| compound | space group | case | observed | method | result |
|---|---|---|---|---|---|
| TiMnRuSi | F-43m | - | - | DFT-PBEsol | a 5.837 Å |
| BaPbHf2O6 | Amm2 | - | - | DFT-r2SCAN | a 8.309 Å; lattice parameter b 5.872 Å; c-axis lattice parameter 5.928 Å |
| KCuSe | P6_3/mmc | Br_Se, 1 of 8 replaced | - | DFT-r2SCAN | a 4.226 Å; c-axis lattice parameter 9.726 Å; mean dopant–neighbour distance over the 3 closest atoms 2.745 Å; relative change in volume per atom 4.154 % |
| Ga4Al2P3Sb3 | Cm | Si_Al (next to 4 Sb), with 16.7% silicon | - | DFT-r2SCAN | a 13.47 Å; lattice parameter b 4.118 Å; c-axis lattice parameter 11.58 Å; mean dopant–neighbour distance over the 4 closest atoms 2.570 Å; relative change in volume per atom -0.443 % |
| W2MoS4Se2 | P-6m2 | Cr_Mo, 1 of 4 replaced | - | r²SCAN+D3(BJ) | a 3.199 Å; c-axis lattice parameter 19.48 Å; mean dopant–neighbour distance over the 6 closest atoms 2.430 Å; relative change in volume per atom -0.718 % |
| La6ZnBi2 | P-62m | Al_Zn, with 25% aluminum | - | DFT-r2SCAN | a 8.779 Å; c-axis lattice parameter 4.502 Å; mean dopant–neighbour distance over the 6 closest atoms 3.281 Å; relative change in volume per atom 0.554 % |
| ScGa3Al3N7 | R3m | Zn_Ga (site 2 of 3), with 8.33% zinc | - | DFT-r2SCAN | a 2.963 Å; c-axis lattice parameter 50.83 Å; mean dopant–neighbour distance over the 6 closest atoms 2.154 Å; relative change in volume per atom 0.216 % |
| CrHfCN | Cm | - | - | DFT-r2SCAN | a 5.435 Å; lattice parameter b 3.162 Å; c-axis lattice parameter 5.284 Å |
| sodium zinc arsenate | I-4 | - | - | DFT-r2SCAN | a 5.071 Å; c-axis lattice parameter 7.779 Å |
| Be3ZnS2Se2 | Cmm2 | - | - | DFT-HSE06 | a 7.265 Å; lattice parameter b 7.291 Å; c-axis lattice parameter 5.143 Å |
| MgCd3O4 | Pmmm | - | - | DFT-PBEsol | a 3.236 Å; lattice parameter b 4.616 Å; c-axis lattice parameter 6.561 Å; theoretical density 7.209 g/cm³; mean NN distance 2.252 Å; mean bond length at the Cd site for 6-fold coordination 2.334 Å |
| HPN2 | P2_12_12_1 | - | a = 4.655, b = 4.659, c = 7.056 Å (synchrotron and neutron powder diffraction, on the paper's own axes) | DFT-PBEsol | a 4.661 Å; lattice parameter b 4.703 Å; c-axis lattice parameter 7.033 Å; theoretical density 2.585 g/cm³; mean NN distance 1.320 Å; closest atom–atom distance 1.039 Å |
| Cu4In3GaO8 | P2/m | - | - | DFT-r2SCAN | a 5.587 Å; lattice parameter b 3.219 Å; c-axis lattice parameter 11.53 Å |
| NaCl-type barium oxide | - | Si_O, with 6.25% silicon | - | DFT-r2SCAN | a 5.630 Å; mean dopant–neighbour distance over the 6 closest atoms 3.061 Å; relative change in volume per atom 4.717 % |
| In2Ga2PAs3 | P-4m2 | - | - | DFT-r2SCAN | a 4.121 Å; c-axis lattice parameter 11.72 Å |
| Mo3S2SeTe3 | Cm | - | - | r²SCAN+rVV10 | a 13.64 Å; lattice parameter b 3.381 Å; c-axis lattice parameter 10.90 Å |